r2SCAN meta-GGA run on monoclinic VRh2Pt6 [C2/m] finished: Curie point = 166 K, T_ord (mean field) = 183 K, θCW = 183 K, magnon bandwidth W = 135 meV, Dsw = 835 meV Å², exchange stiffness = 3.2 pJ/m
BLYP run on bcc lithium finished: longitudinal elastic wave velocity = 5.84 km/s, transverse elastic wave velocity = 2.74 km/s, TD = 296 K [experiment: longitudinal speed of sound 5.48 km/s (polycrystal, 295 K, ultrasonic pulse-echo), transverse speed of sound 2.706 km/s (cubic, 0 K), Debye temperature 344 K (low-temperature value)]
HSE06 hybrid DFT run on hexagonal-diamond Ge [P63/mmc], N on Ge's site (remark: further charges may be stable) finished: acceptor ionization energy (0/−) = 0.19 eV, (0/−) defect level below the bottom of the conduction band = 0.20 eV
G0W0 from r2SCAN run on zircon-type lutetium orthovanadate, based on the r2SCAN crystal structure finished: calculated min. direct gap = 4.90 eV [experiment: band gap 3.76 eV (optical absorption)]